{"formula": "PtTe5", "sg": "P2/m", "xc": "r²SCAN", "ΔEf [eV/atom]": -0.2}
{"formula": "Hg2SeS", "sg": "P-4m2", "xc": "r²SCAN", "ΔEf [eV/atom]": -0.2}
{"formula": "Hf3TaAl2C2", "sg": "P3m1", "xc": "r²SCAN", "ΔEf [eV/atom]": -0.7}
{"formula": "NiZnGeO4", "sg": "P4_122", "xc": "r2SCAN+U", "ΔEf [eV/atom]": -1.7}
{"formula": "Ga3Se", "sg": "R-3m", "xc": "r2SCAN+rVV10", "ΔEf [eV/atom]": -0.1}
{"formula": "MoBa3N3", "sg": "P6_3/m", "xc": "HSE", "ΔEf [eV/atom]": -0.8}
{"formula": "CuMg2AlSe4", "sg": "I-4", "xc": "r2SCAN+rVV10", "ΔEf [eV/atom]": -1.1}
{"formula": "In3CuSe5", "sg": "P1", "xc": "r²SCAN", "ΔEf [eV/atom]": -0.6}
{"formula": "Au3Mg", "sg": "Pm-3m", "xc": "r²SCAN", "ΔEf [eV/atom]": -0.4}
{"formula": "CaGaO(BO3)", "sg": "Ccc2", "xc": "r²SCAN", "ΔEf [eV/atom]": -2.7}
{"formula": "double perovskite MoNiBa2O6", "xc": "r2SCAN+rVV10", "ΔEf [eV/atom]": -2.6}
{"formula": "V4SiC3", "sg": "P63/mmc", "xc": "r²SCAN", "ΔEf [eV/atom]": -0.6}
{"formula": "VF3", "sg": "R-3c", "xc": "r²SCAN", "ΔEf [eV/atom]": -3.3, "measured": "formation enthalpy = -1297 kJ/mol (298.15 K)"}
{"formula": "GaMnNi2", "sg": "I4/mmm", "xc": "r²SCAN", "ΔEf [eV/atom]": -0.4, "measured": "GaMnNi2 (Fm-3m): formation enthalpy = -119.2 kJ/mol, or -0.3089 eV/atom (298 K, direct reaction calorimetry)"}
{"formula": "Sr3W2O9", "sg": "R-3c", "xc": "r²SCAN", "ΔEf [eV/atom]": -2.9}
{"formula": "Bi3Se4", "sg": "R-3m", "xc": "r2SCAN+rVV10", "ΔEf [eV/atom]": -0.3, "measured": "formation enthalpy = -204.5 kJ/mol (powder, 298 K, EMF of concentration cells)"}